Simulation summary

When HfZrGe₂O₈ (I-4, no. 82) is calculated with LDA, the calculated energy band gap is 3.77 eV.

We ran r2SCAN on a (10-11) film of zirconium (Zr) (t ≈ 10 Å, outermost Zr atoms replaced with Hf) and found that its work function φ is 3.86 eV.

When Ni (Fm-3m) is measured, the ordered moment is 0.6 μB (fcc, for Ni, 0 K, neutron diffraction). When nickel (Ni) is calculated with LDA (VWN), the average DOS within approximately ±0.2 eV of the Fermi level is 1.779 states/eV per atom, the Fermi-surface average of vF is 2.718 10⁵ m/s, the electron spin polarization in an energy window around EF is -79.82 % and the largest local magnetic moment (spin contribution) is 0.640 μB.

We ran PBE+D3 on C substituting for N (next to 4 Ga) in Ga3AlN2P2 (Cm) (1 in 8) (remark: doubtful: it includes the strain energy of another functional's geometry) and found that its substitution energy is 2.09 eV.

We ran PBEsol on a neutral vacant O site (site 1 of 4) in strontium calcium tantalum oxide (Sr₂CaTa₃O₉) (P4/mmm, no. 123) (30 atoms/cell) and found that its average DOS within approximately ±0.4 eV of the Fermi level is 0.274 states/eV per atom.

We ran PBE on a (100) slab of Ag₂Na₂OTe (Cmm2, no. 35) (16.3 Å thick) and found that its surface energy γ is 0.20 J/m².

We ran PET-MAD-S 1.6 (machine-learned potential) on a (110) slab of ordered PbSe₀.₂Te₀.₈ (I4/mmm, no. 139) (6.4 Å thick) and found that its surface energy γ is 0.15 J/m².

When a neutral vacant Al site (10-fold site) in Th-Fe-Al compound ThFe₄Al₈ (C2/m, no. 12) (26 atoms/cell) is calculated with PBEsol (remark: doubtful: it relaxed to a cell whose proportions differ from the given one's by over 8%), the average DOS within approximately ±0.4 eV of the Fermi level is 0.679 states/eV per atom, the electron spin polarization in an energy window around EF is -27.73 %, the M_tot per cell is 11.13 μB and the largest local magnetic moment (spin contribution) is 1.616 μB.

Experiment gives Tl2SnCl6 (Fm-3m) a volume of 27.53 Å³/atom (diffraction). We ran LDA on thallium hexachlorostannate (Tl₂SnCl₆) (Fm-3m, no. 225) and found that its volume per atom is 25.1 Å³ per atom.

When a sheet of Sb₄SeSTe₄ (Pm, no. 6) (2 ML) is calculated with LDA, the calculated energy band gap is 0.37 eV.

When a (110) slab of SiCO₄ (C222₁, no. 20) (4.5 Å thick) is calculated with r2SCAN (remark: doubtful: it includes the strain energy of another functional's geometry), the surface energy γ is 0.59 J/m².

When Mg₄SnSi₃N₈ (P3m1, no. 156) is calculated with PBEsol, the formation energy is -0.77 eV per atom.